First-principles data

At the WC level, the (100) facet of rutile TiO₂ (film thickness 11.5 Å) shows an E_vac − E_VBM of 7.60 eV. Experimentally, TiO2 (P42/mnm) has an ionisation energy of 8 eV ((110) face).
According to DFT-PBE, the (001) surface of rutile SnO2 (P42/mnm) (6.5 Å film) has an E_vac − E_VBM of 6.89 eV. Measurements on SnO2 (rutile, P42/mnm) find an ionisation energy of 8.5 eV.